DFT results

ThCr2Si2-type SrCo2Si2 in I4/mmm, +1% biaxial strain in the (001) plane, other dimensions held
functional: hybrid DFT (HSE06)
calculated band gap: 0.0 eV

rhombohedral Sr3Bi2Se4Te2 in R-3m, on the lattice of Sr3Bi2S4Te2
functional: DFT (PBEsol)
calculated band gap: 0.7 eV

orthorhombic CaAg4P2 in Cmmm, at 2.5 GPa
functional: TPSS
calculated band gap: 0.0 eV

Al2CO in R-3m
functional: r2SCAN50
calculated band gap: 4.5 eV

tetragonal InAl2P2As in I-4m2
functional: evGW@r2SCAN
calculated band gap: 2.2 eV

Sc4Co in I4/m
functional: hybrid DFT (HSE06)
calculated band gap: 0.0 eV

gamma-GaSe in R3m
functional: GLLB-SC
calculated band gap: 1.8 eV
measured: band gap = 2.1 eV (Photoluminescence)

monoclinic potassium sodium niobate (KNaNb2O6) in Pm
functional: DFT (LDA)
calculated band gap: 1.9 eV

hexagonal Ti2CuAg3 in P-6m2, +1.5% biaxial strain in the (11-20) plane
functional: HSE03
calculated band gap: 0.0 eV

orthorhombic gallium tantalate (GaTaO4) in Cmmm, +1% uniaxial strain along [100]
functional: GW (G0W0@PBE)
calculated band gap: 3.4 eV
measured: unstrained GaTaO4 (P2/c): band gap = 4.61 eV (powder, diffuse reflectance)

Zr2InAs in Cm
functional: optB86b-vdW
calculated band gap: 0.0 eV

C15 HfNi2 in Fd-3m
functional: hybrid DFT (HSE06)
calculated band gap: 0.0 eV

tetragonal Ca4Sc2Ga4O13 in I-42m
functional: TM
remark: doubtful: the cell isn't fully relaxed
calculated band gap: 3.1 eV

monoclinic Mg2Ta2IBr7 in Cm
functional: r2SCAN+D3(BJ)
calculated band gap: 0.0 eV

trigonal Sn4Ge7Si in P3m1, -2% biaxial strain in the (0001) plane
functional: hybrid DFT (HSE06)
calculated band gap: 0.0 eV

tetragonal RuRh4Al5 in P4/mmm
functional: SOGGA
calculated band gap: 0.0 eV

TaMo4 in I4/mmm
functional: DFT (PBEsol)
calculated band gap: 0.0 eV

rhombohedral NbBS in R-3m, on the lattice of NbBSe
functional: r2SCAN+D3(BJ)
calculated band gap: 0.0 eV

monoclinic HgSnSTe in C2/m, on the lattice of PbSnSTe
functional: r2SCAN+SOC
calculated band gap: 0.0 eV

orthorhombic IrAg3 in Cmmm
functional: r2SCAN+SOC
calculated band gap: 0.0 eV

monoclinic ordered Zr0.5Ti0.5Se2 in P2/m, -2% uniaxial strain along [010]
functional: HSE06+D3(BJ)
calculated band gap: 0.0 eV

tetragonal B2NP in P-4m2, -1% biaxial strain in the (001) plane
functional: GFN1-xTB (tight binding)
calculated band gap: 2.6 eV

trigonal In3Al3Sb2As4 in P3m1, -1% biaxial strain in the (11-20) plane
functional: GLLB-SC
calculated band gap: 0.6 eV

W3Se4Te2 in P-3m1
functional: rVV10
calculated band gap: 0.0 eV

tetragonal BiCuSeO in P4/nmm
functional: MN15-L
calculated band gap: 0.7 eV
measured: band gap = 0.84 eV (tetragonal ZrSiCuAs-type, powder, UV-Vis-NIR diffuse reflectance)

monoclinic Ca2HfZrAs4 in P2/m, on the lattice of Ca2HfZrP4
functional: DFT (r2SCAN)
calculated band gap: 0.0 eV

CaGeP2 in I-42d
functional: MS0
calculated band gap: 1.5 eV

trigonal InSiTe3 in P-31m
functional: HISS+SOC
calculated band gap: 1.0 eV

BaZnO2 in R-3m, at 2 GPa
functional: DFT (PBEsol)
calculated band gap: 2.4 eV

monoclinic Ag2HgGeS3Te in Cm, +3% biaxial strain in the (001) plane
functional: GW (G0W0@r2SCAN)
remark: doubtful
calculated band gap: 0.6 eV

HfSi5C6 in R3, +3% biaxial strain in the (0001) plane, other dimensions held
functional: DSH
calculated band gap: 2.4 eV

Mg2PN3 in Cmc21, -2% biaxial strain in the (100) plane
functional: hybrid DFT (HSE06)
calculated band gap: 5.3 eV
measured: unstrained Mg2PN3 (Cmc21): band gap = 5.0 eV (powder, diffuse reflectance)